| Compound | Space group | System | experimental value | Functional | Remark | Result |
|---|---|---|---|---|---|---|
| VMoSe4 | P-6m2 | - | - | r2SCAN meta-GGA | doubtful: it includes the strain energy of another functional's geometry | energy of formation -0.80 eV/atom |
| CrTiN2 | P4/mmm | 1 + 1 superlattice | - | MACE-MPA-0 (machine-learned potential) | - | shear modulus (Hill average) 87.03 GPa; Young's modulus (Hill average) 229.3 GPa; Poisson's ratio (Hill average) 0.318; longitudinal speed of sound in a polycrystal 7.355 km/s; transverse speed of sound in a polycrystal 3.802 km/s; elastic Debye temperature 613.4 K |
| Ga4PAsBiSb | Cm | 1 + 1 superlattice | - | r2SCAN meta-GGA | - | density of states within about 0.4 eV of the Fermi level 0.058 states/eV per atom |
| ordered Cd0.75Zn0.25S0.5Te0.25Se0.25 | Pm | 1 + 1 superlattice | - | WC | - | hole mass (harmonic mean over directions) 0.199 m_e |
| SrH2 | Fm-3m | - | SrH2 (Pnma): volume 14.93 Å³/atom (293 K, diffraction) | DFT (PBE) | - | volume 17.1 Å³/atom |
| ordered Sn0.25Si0.375Ge0.375 | P2_1 | 2 + 2 superlattice | - | DFT (PBEsol) | - | calculated band gap 0.00 eV |
| YMnCo | Imma | - | - | DFT (PBE) | - | net moment 0.87 μB/atom |
| ZrS2 | - | nanosheet, two layers, turned 180°, S over S | - | PBE+D3(BJ) | - | binding energy of the two layers 0.270 J/m² |